{"compound": "Sc8HTe12", "space_group": "C2", "system": "no spin", "method": "r²SCAN+rVV10", "volume [Å³/atom]": 28.2}
{"compound": "Rh2TiSn", "space_group": "Pmma", "method": "r2SCAN", "density [g/cm³]": 9.66, "cohesive energy [eV/atom]": 5.32, "states at Fermi level [per eV per atom]": 0.542}
{"compound": "Ta3Si2", "space_group": "I-42m", "method": "r2SCAN", "volume [Å³/atom]": 16.2}
{"compound": "ordered Mg0.25Zn0.75O", "space_group": "R3m", "method": "r²SCAN+rVV10", "volume [Å³/atom]": 11.7}
{"compound": "KSiTe2", "space_group": "I-42m", "method": "r²SCAN+rVV10", "volume [Å³/atom]": 41.4}
{"compound": "Ca2Y2O5", "space_group": "P63mc", "method": "r²SCAN+rVV10", "formation energy [eV/atom]": -3.52}
{"compound": "AgGe(NH3)I3", "space_group": "Cc", "method": "HSE06", "net magnetic moment [μB/atom]": 0.00}
{"compound": "Zr4Cu2Si5S3", "space_group": "P4mm", "method": "r²SCAN+rVV10", "formation energy [eV/atom]": -0.97}
{"compound": "Hf2Zr3N4", "space_group": "P-3m1", "method": "r2SCAN", "elongation of the equilibrium shape": 1.03, "flatness of the equilibrium shape": 1, "share of the equilibrium shape on its main form of face [%]": 91, "mean surface energy of the equilibrium shape [J/m²]": 1.67, "formation energy of a 5 nm particle [eV per atom]": -1.534, "sphericity of the equilibrium shape": 0.83}
{"compound": "Li7AgCo8C32O32", "space_group": "Cm", "method": "HSE06", "calculated band gap [eV]": 3.89}
{"compound": "FeGeSi30(010) surface", "space_group": "P1", "system": "no spin", "method": "r2SCAN", "surface energy [J/m2]": 1.40}
{"compound": "ordered Cd0.8Zn0.2S", "space_group": "R3m", "method": "r²SCAN+rVV10", "density [g/cm³]": 4.70, "energy above competing phases [meV/atom]": 23, "cohesive energy [eV/atom]": 3.04}
{"compound": "CsPd2As2", "space_group": "I4/mmm", "method": "r2SCAN", "shear modulus [GPa]": 17, "Young's modulus [GPa]": 42}
{"compound": "antifluorite potassium selenide", "space_group": "Fm-3m", "method": "r2SCAN", "volume [Å³/atom]": 37.8, "measured": "volume = 37.69 Å³/atom (diffraction)"}
{"compound": "La2AgCuO2Se2", "space_group": "Pccm", "method": "HSE06", "calculated least direct gap [eV]": 2.30, "calculated band gap with spin-orbit coupling [eV]": 2.20, "density [g/cm³]": 6.91, "energy above competing phases [meV/atom]": 10}
{"compound": "ordered In0.5Ga0.25Al0.25P", "space_group": "Pc", "method": "r²SCAN with spin-orbit coupling", "valley splitting of the valence edge in r2SCAN [meV]": 0.000}
{"compound": "MgGaSbTe(11-20) surface", "space_group": "R3m", "method": "r²SCAN+rVV10", "surface energy [J/m2]": 0.55}
{"compound": "InBS3", "space_group": "R-3c", "method": "HSE06", "calculated band gap [eV]": 1.52}
{"compound": "RuRh", "space_group": "C2/m", "method": "r2SCAN", "shear modulus [GPa]": 145, "Young's modulus [GPa]": 376}
{"compound": "tetragonal scheelite bismuth vanadate", "method": "r²SCAN+U", "bulk modulus [GPa]": 139, "measured": "BiVO4 (C2/c): bulk modulus = 150 GPa"}
{"compound": "ZrTa2SnC2", "space_group": "R-3m", "method": "PBEsol", "volume [Å³/atom]": 15.0}
{"compound": "Ni29Ir2O32", "space_group": "R-3m", "method": "r²SCAN+U", "formation energy [eV/atom]": -1.16}
{"compound": "tungsten trioxide", "space_group": "P63cm", "method": "PBE0", "calculated band gap [eV]": 4.23, "measured": "WO3 (phase not stated): band gap = 2.8 eV (indirect, approximate)"}
{"compound": "InClF2(100) surface", "space_group": "P-1", "method": "r²SCAN+rVV10", "semilocal ionisation energy [eV]": 8.75, "semilocal electron affinity [eV]": 4.64}
{"compound": "NaSc6RuI12", "space_group": "R3", "method": "r²SCAN+rVV10", "bulk modulus [GPa]": 17}
{"compound": "kyawthuite (BiSbO4)", "space_group": "C2/c", "method": "r²SCAN+rVV10", "bulk modulus [GPa]": 111}
{"compound": "magnesium manganese silicate olivine", "method": "r²SCAN+U", "overpotential of oxygen evolution [V]": 0.65, "free energy of the step from OH to O [eV]": 1.88, "free energy of adsorbed OH [eV]": 0.43, "distance from 1.6 eV of the free energy of the step from OH to O [eV]": 0.28}
{"compound": "Sc39N34", "space_group": "P-3m1", "method": "r2SCAN", "elongation of the equilibrium shape": 1, "flatness of the equilibrium shape": 1.63, "mean surface energy of the equilibrium shape [J/m²]": 2.08, "formation energy of a 5 nm particle [eV per atom]": -1.792}
{"compound": "Ta3Be2Si", "space_group": "Fddd", "system": "(101) surface", "method": "r2SCAN", "work function [eV]": 4.71}
{"compound": "In32GeBi30Te", "space_group": "P4mm", "method": "r²SCAN+rVV10", "volume [Å³/atom]": 30.4}
{"compound": "Fe2Co4Pt9Al", "space_group": "P4/mmm", "method": "r2SCAN", "shear modulus [GPa]": 96, "Young's modulus [GPa]": 251}
{"compound": "K2Ti(OH)6", "space_group": "R-3", "method": "r²SCAN+rVV10", "net magnetic moment [μB/atom]": 0.00}